| crystal | space group | experiment | functional | volume per atom [Å^3/atom] |
|---|---|---|---|---|
| AuPaBr<sub>6</sub> | P-1 | - | r2SCAN+rVV10 | 32.9 |
| NiPt(CN)6 | Fm-3m | - | r²SCAN | 20.1 |
| Sr<sub>2</sub>Pd<sub>2</sub>Zn | C2/c | - | r²SCAN | 24.0 |
| SrSn | Cmcm | volume = 34.25 Å³/atom (diffraction) | r²SCAN | 34.9 |